r2SCAN gives the hafnium tantalum palladium silicide HfTaPdSi2 (#8) an average volume per atom of 15.7 A^3/atom.
HSE06+D3(BJ) gives F (#69) (pressurized to 2 GPa) a computed band gap of 5.93 eV.
r2SCAN gives HfTiGe2O8 (I-4) a calculated density of 6.987 g/cm3, a mean nearest-neighbor separation of 1.820 Å, a lattice parameter a of 4.776 Å, a c-axis length of 10.41 Å and an average of the 8 shortest interatomic distances from the Ti site of 2.120 Å.
r2SCAN gives intermetallic Ru2PtCuAl2 (#5) a calculated density of 10.42 g/cm3, a mean nearest-neighbor separation of 2.570 Å, a lattice parameter a of 8.413 Å, a b-axis length of 4.812 Å, a c-axis length of 4.910 Å and a lattice parameter β (conventional cell) of 124.4 °.
PBEsol predicts that intermetallic CoMn (#221) has an average volume per atom of 11.1 A^3/atom.
r2SCAN gives intermetallic Sc6Co3InGa2 (#65) an average DOS within approximately ±0.4 eV of the Fermi level of 0.429 states/eV per atom, a spin polarization near the Fermi level of 15.38 % and a maximum atom-resolved spin moment of 1.544 μB.
r2SCAN+D3(BJ) gives AgHSe (#39) a lowest zone-centre optic mode frequency (negative when imaginary) of 47.87 cm^-1.
HSE12s gives Cu2HgSe2SnTe2 (#42) (remark: doubtful) a computed direct gap Eg,dir of 0.395 eV.
PBEsol predicts that orthorhombic perovskite KNbO3 has an average volume per atom of 12.8 A^3/atom. Measurements on KNbO3 (Amm2) find a volume of 12.94 Å³/atom (diffraction).
r2SCAN gives ordered In0.75Al0.25P (#121) ((100) in-plane biaxial strain of -2.4%) a total (electronic + ionic) dielectric constant of 11.5.
CHGNet 0.3.0 (machine-learned potential) predicts that c-BP (under uniaxial strain of -1% in the [110] direction) has a strain energy of 0.206 meV per atom and a stress along the uniaxial loading direction (positive for tension) of -0.606 GPa.
revTPSS predicts that CGaTa2 MAX phase has an E_form of -0.63 eV per atom.
PET-MAD-S 1.6 (machine-learned potential) predicts that Ag2Cl6S (#12) has an E_form of -0.37 eV per atom.
optB86b-vdW gives intermetallic Pd2In3 (#164) ((0001) in-plane biaxial strain of -2.4%) an average DOS within approximately ±0.2 eV of the Fermi level of 0.283 states/eV per atom.
r2SCAN gives the molybdenum oxide MoO3 (#9) (remark: without LO-TO splitting) a top zone-centre optical mode of 1027 cm^-1. Experimentally, MoO3 (alpha, orthorhombic layered, Pnma) has a highest zone-centre phonon of 992 cm⁻¹ (300 K, micro-Raman).
r2SCAN gives the yttrium titanium germanide YTiGe (#129) (keeping the YZrGe lattice) a mean nearest-neighbor separation of 2.896 Å and an average of the 8 shortest interatomic distances from the Ti site of 2.889 Å.
rMS-RPBEl gives intermetallic TaRu3Co2 (#187) a magnetic moment per atom of 0.43 μB/atom.
LDA predicts that the zinc oxide ZnO has a computed band gap of 0.73 eV. In the lab, it shows a band gap of 3.44 eV (0 K).
PET-OMAD-S (machine-learned potential) predicts that Ag3KNa2PSb (#160) has a VRH shear modulus G of 13.15 GPa, a VRH-averaged elastic modulus E of 34.31 GPa, an elastic stiffness coefficient c11 of 50.52 GPa, an elastic stiffness coefficient c12 of 20.91 GPa, an elastic stiffness coefficient c13 of 19.24 GPa and an elastic stiffness coefficient c33 of 44.39 GPa.
PBEsol gives intermetallic Cu2Zn3 (#164) (keeping the Cu2Al3 lattice) an average DOS within approximately ±0.2 eV of the Fermi level of 0.355 states/eV per atom, a direction-averaged Drude plasma frequency of 8.321 eV, an intraband plasma energy for polarisation parallel to the basal plane of 8.429 eV, a Drude plasma frequency for light polarized along c of 8.099 eV, a ρ × λ (directional average) of 7.633 10⁻¹⁶ Ω m² and a basal-plane resistivity scaling figure of merit (ρ0λ) of 7.632 10⁻¹⁶ Ω m².
B1WC gives MoO10Si2W (#2) a computed band gap of 3.39 eV.
PBEsol gives AlAs3In4Sb2 (#160) ((0001) in-plane biaxial strain of +0.75%) (remark: without LO-TO splitting) a top zone-centre optical mode of 304 cm^-1.
HSE06 predicts that intermetallic Ti2Ni3 (#12) (keeping the Ti2Pt3 lattice) has an average DOS within approximately ±0.2 eV of the Fermi level of 0.597 states/eV per atom.
PBEsol predicts that intermetallic ZrAgCu4 (#216) has an electron-phonon coupling constant λ of 0.510 and an electron mean free path λ (300 K) of 3.832 nm.